DFT results

chalcopyrite MgSiN2 [I-42d] by DFT-r2SCAN => bulk modulus 188 GPa; vs measured: MgSiN2 (Pna21): bulk modulus = 184 GPa (powder)
Al2NP [P3m1] by DFT-PBE => bulk modulus 111 GPa
GaIn2P3 [P3m1], biaxial ε∥ = +1%, (0001) plane by MACE-MPA-0 (machine-learned potential) => volume 25.2 Å³/atom
ordered In0.625Ga0.375 [Pmmm], +6.75% [001]/[010] shear strain by revPBE+D3(BJ) => theoretical band gap 0.00 eV
ordered Ga0.5Al0.5N [P3m1], ordering with P3m1 symmetry, 33% of pairs unlike by PET-OMAD-S+D3(BJ) (machine-learned potential) => energy of formation -1.11 eV/atom
ordered BaHf0.25Zr0.25Ti0.5O3 [I4/mmm] by DFT-PBEsol => mean electron mass 0.59 m_e
Co3Fe4Pd [P4/mmm] by DFT-PBE => density 8.657 g/cm³, mean distance to the nearest neighbour 2.468 Å, lattice constant a 5.800 Å, lattice constant c 2.889 Å, mean distance from the Pd site to its 8 nearest neighbours 2.591 Å
Co2Ge6Ni [P-3m1] by MS2 => density of states within about 0.2 eV of the Fermi level 0.312 states/eV per atom